When orthorhombic TaNb₂Sb in Ama2 is calculated with r²SCAN, the avg. distance from Ta to its 14 NNs is 3.065 Å.
We ran LDA on the (001) surface of fcc La in Fm-3m (10.3 Å film) and found that its E_vac − EF is 2.95 eV. In the lab, La (α, hexagonal, P63/mmc) shows a work function of 3.5 eV.
We ran GGA-PBE on fcc Pd and found that its atomic volume is 15.3 Å3/atom. Measurements on it find a volume of 14.75 Å³/atom (diffraction).
We ran GGA-PBEsol on the orthorhombic Ti₂Mo₂CN (100) surface in Imm2 (film 4.2 angstroms in thickness) and found that its N(E) within ~0.2 eV of EF is 0.932 states/eV per atom.
We ran GGA-PBEsol on the (100) surface of rutile GeO2 in P42/mnm (6.6 Å film) and found that its E_vac − E_CBM is 6.11 eV.
We ran GGA-PBEsol on rhombohedral ordered Hf₀.₇₅Ti₀.₂₅C in R-3m and found that its N(E) within ~0.4 eV of EF is 0.163 states/eV per atom.
When hexagonal ordered Ta₀.₅Nb₀.₅C in P-6m2 is calculated with GGA-PBEsol, the C13 is 152.4 GPa, the C33 is 739.8 GPa and the C44 is 65.96 GPa.
We ran LAK on a nanosheet of W₂MoS₄Se₂ and found that its VBM depth below vacuum is 5.78 eV.
When Nb on the Ti site (Nb(Ti)) in half-Heusler TiFeSb (1-in-8 replacement) is calculated with RPBE, the N(E) within ~0.4 eV of EF is 0.827 states/eV per atom, the spin polarisation of the electronic states near the Fermi level is -64.91 %, the total magnetization of the cell is 6.849 μB and the highest spin magnetic moment among all atomic sites is 1.272 μB.
When the monoclinic Sr₂MgB₂S₆ (100) surface in C2/m (film 9.7 angstroms in thickness) is calculated with GGA-PBEsol, the average nearest-neighbor distance ⟨dNN⟩ is 2.090 Å, the film thickness t from the outermost nuclear positions is 9.367 Å and the shortest interatomic contact is 1.762 Å.
We ran HSE06@PBE on a nanosheet of rhombohedral Bi₂Te₃ in R-3m (2-layer slab) and found that its theoretical band-gap energy is 0.83 eV. In experiments on Bi2Te3 (R-3m), the band gap is 0.1 eV (film, 2 layers, Scanning tunnelling spectroscopy).
We ran rev-vdW-DF2 on Pb substituting for As (8-fold site) in Hf2SiAs3 in P-4m2 (1 in 12) (remark: doubtful: it includes the strain energy of another functional's geometry) and found that its ΔE_sub is 2.57 eV.